{"formula": "ZnAg3", "sg": "P63/mmc", "xc": "DFT (r2SCAN)", "ρ_calc [g cm⁻³]": 9.795, "⟨d_NN⟩ [Å]": 2.822, "lattice parameter a [Å]": 5.689, "c [Å]": 4.706, "mean distance d_avg of the 12 nearest atoms from the Ag site [Å]": 2.859}
{"formula": "B2 CoSi", "xc": "DFT (PBEsol)", "ρ_calc [g cm⁻³]": 6.855, "⟨d_NN⟩ [Å]": 2.392, "lattice parameter a [Å]": 2.762, "shortest distance between cobalt and a neighbouring atom [Å]": 2.392, "experiment": "CoSi (P213): density = 6.582 g/cm³ (X-ray)"}
{"formula": "BaSnTi₂O₆", "sg": "#44", "xc": "DFT (PBEsol)", "ρ_calc [g cm⁻³]": 5.836, "⟨d_NN⟩ [Å]": 1.988, "lattice parameter a [Å]": 5.659, "b [Å]": 7.788, "c [Å]": 5.782, "mean distance d_avg of the 12 nearest atoms from the Sn site [Å]": 2.839}
{"formula": "Y₃AlO₆", "sg": "#8", "xc": "DFT (PBEsol)", "ρ_calc [g cm⁻³]": 4.575, "⟨d_NN⟩ [Å]": 2.018, "lattice parameter a [Å]": 11.84, "b [Å]": 3.370, "c [Å]": 7.344, "conventional unit cell angle β [°]": 105.2}
{"formula": "Pb3Si", "sg": "P-6m2", "xc": "DFT (PBEsol)", "ρ_calc [g cm⁻³]": 9.807, "⟨d_NN⟩ [Å]": 3.011, "lattice parameter a [Å]": 3.351, "c [Å]": 22.62, "mean distance d_avg of the 4 nearest atoms from the Pb site [Å]": 3.263}
{"formula": "VWCN", "sg": "#31", "xc": "DFT (LDA)", "ρ_calc [g cm⁻³]": 11.74, "⟨d_NN⟩ [Å]": 2.107, "lattice parameter a [Å]": 2.807, "b [Å]": 5.441, "c [Å]": 4.832, "mean distance d_avg of the 6 nearest atoms from the V site [Å]": 2.111}
{"formula": "zincblende AgI", "xc": "PBE+D3(BJ)", "ρ_calc [g cm⁻³]": 5.687, "⟨d_NN⟩ [Å]": 2.813, "lattice parameter a [Å]": 6.497, "shortest distance between silver and a neighbouring atom [Å]": 2.813, "experiment": "density = 5.67 g/cm³ (sphalerite), a = 6.47 Å (cF8)"}
{"formula": "PbHgSe₂", "sg": "#156", "xc": "r2SCAN+D3(BJ)", "ρ_calc [g cm⁻³]": 7.279, "⟨d_NN⟩ [Å]": 2.706, "lattice parameter a [Å]": 4.331, "c [Å]": 15.89, "mean distance d_avg of the 3 nearest atoms from the Se site [Å]": 2.706}
{"formula": "AlBP₂", "sg": "#160", "xc": "DFT (PBEsol)", "ρ_calc [g cm⁻³]": 2.609, "⟨d_NN⟩ [Å]": 2.078, "lattice parameter a [Å]": 3.507, "c [Å]": 17.88, "mean distance between the P site and its first-shell neighbors [Å]": 2.135}
{"formula": "delafossite ScAgO₂", "xc": "DFT (r2SCAN)", "ρ_calc [g cm⁻³]": 5.531, "⟨d_NN⟩ [Å]": 2.086, "lattice parameter a [Å]": 3.213, "c [Å]": 18.62, "mean distance d_avg of the 6 nearest atoms from the Sc site [Å]": 2.121, "experiment": "a = 3.211, c = 18.538 Å (3-layer polytype, powder)"}
{"formula": "Cd3Be3SSe5", "sg": "P3m1", "xc": "DFT (PBEsol)", "ρ_calc [g cm⁻³]": 5.042, "⟨d_NN⟩ [Å]": 2.322, "lattice parameter a [Å]": 3.894, "c [Å]": 19.84, "mean distance d_avg of the 4 nearest atoms from the Be site [Å]": 2.301}
{"formula": "cubic perovskite SrNbO3", "sg": "Pm-3m", "xc": "DFT (PBE)", "ρ_calc [g cm⁻³]": 5.689, "⟨d_NN⟩ [Å]": 2.196, "lattice parameter a [Å]": 4.056, "mean distance d_avg of the 6 nearest atoms from the Nb site [Å]": 2.028, "experiment": "a = 4.02 Å (cubic perovskite)"}